Simulation summary

| Formula | Symmetry | Case | Functional | Remark | Result | expt. |
|---|---|---|---|---|---|---|
| CuAg2RbS2 | I4/mmm, No. 139 | - | DD-r2SCANH | - | calculated energy gap 1.77 eV | - |
| α-titanium | - | -2.4% strain along [1-100], no Poisson relaxation | PBEsol | - | electron-phonon interaction constant lambda 0.627; electronic mean free path at T = 300 K 2.638 nm | unstrained Ti (P63/mmc): electron–phonon coupling constant = 0.38 (by McMillan's formula, from Tc and Debye temperature, mu* = 0.13) |
| TiAg2BaF8 | P2/m, No. 10 | - | r2SCAN | - | longest Ba–neighbour distance in the first coordination sphere 2.739 Å | - |
| Ti2W7 | P-3m1 | - | r2SCAN | - | a 4.480 Å; c lattice constant 8.184 Å; ρ_calc 16.14 g cm⁻³; mean nearest-neighbour distance 2.694 Å | - |
| Ga2Sc2YN5 | R-3m, No. 166 | - | r2SCAN | - | effective mass of electrons 0.43 m_0 | - |
| Fe2Mn2YLaP4 | C222, No. 21 | - | PBEsol | - | enthalpy of formation -1.07 eV/atom | - |
| CrGeS2 | R-3m, No. 166 | cell parameters taken from CrSnS2 | r2SCAN | - | lowest optical phonon frequency at Γ (imaginary shown as negative) -102.1 1/cm | - |
| ZrRhP | F-43m | - | r2SCAN | - | calculated direct gap Eg,dir 2.040 eV | - |
| GaRu2Y2 | Immm, No. 71 | - | SevenNet-0 (machine-learned potential) | - | modulus of rigidity (Hill average) 22.92 GPa; modulus of elasticity (Hill average) 64.44 GPa; ν_VRH 0.406; vL (polycrystal) 4.459 km/s; S-wave velocity of the polycrystalline material 1.774 km/s; elastic Debye temperature θD 218.6 K | - |
| WAl5 | R-3c | - | r2SCAN | - | enthalpy of formation -0.17 eV/atom | - |
| HgMn3Te4 | Pm, No. 6 | - | r2SCAN | not the ground state | lowest optical phonon frequency at Γ (imaginary shown as negative) 23.17 1/cm | - |
| In4SSe3Te2 | R3m | on the lattice of Sb4SSe3Te2 | r2SCAN+D3(BJ) | - | calculated energy gap 0.00 eV | - |
| zirconium disulphide | R-3m, No. 166 | (0001) plane strained biaxially by +2%, remaining dimensions unchanged | MACE-MPA-0+D3(BJ) (machine-learned potential) | - | energy relative to the unstrained structure 9.466 meV per atom; mean in-plane stress (negative in compression) 3.171 GPa | - |
| Sc3InO6 | R-3, No. 148 | - | HSE06 | - | calculated direct gap Eg,dir 5.952 eV | - |
| Sr2PdPt | R3m | - | HSE06 | - | average volume per atom 34.1 A^3/atom | - |
| strontium monotelluride | Pm-3m, No. 221 | cell parameters taken from BaTe | evGW@r2SCAN | - | calculated energy gap 2.01 eV | unstrained SrTe (Fm-3m): smallest direct gap = 3.6 eV (optical spectroscopy) |
| Pt3Ru | Pm-3m, No. 221 | - | LDA | without LO-TO splitting | top zone-centre optical mode 205 1/cm | - |
| L12 Ni3Cr | Pm-3m, No. 221 | - | r2SCAN | - | average volume per atom 11.0 A^3/atom | - |
| zinc-blende cadmium(II) telluride | - | -2% biaxial strain parallel to (110) | HSE06 | - | calculated direct gap Eg,dir 1.489 eV | unstrained CdTe (β, F-43m): band gap = 1.44 eV (300 K) |
| SnMgPb3S5 | R3m, No. 160 | - | LDA | - | average volume per atom 22.8 A^3/atom | - |
| Tl3Ga3SeS2Te3 | P1 | at 1 GPa | rVV10 | - | longest S–neighbour distance in the first coordination sphere 2.284 Å; dilatation ΔV/V -7.557 % | - |
| AlAuZr | P63/mmc, No. 194 | - | BEEF-vdW | - | N(E) within ~0.2 eV of EF 0.879 states/eV per atom; modulus of rigidity (Hill average) 48.45 GPa; modulus of elasticity (Hill average) 127.9 GPa; elastic tensor component C11 220.5 GPa; elastic tensor component C12 78.45 GPa; elastic tensor component C13 99.25 GPa | - |
| CuSiS3 | C2/m, No. 12 | - | HSE06 | - | maximum site-projected spin moment 0.465 μ_B | - |
| ZrYBa2O6 | C2/m, No. 12 | - | HSE06 | without LO-TO splitting | top zone-centre optical mode 731 1/cm | - |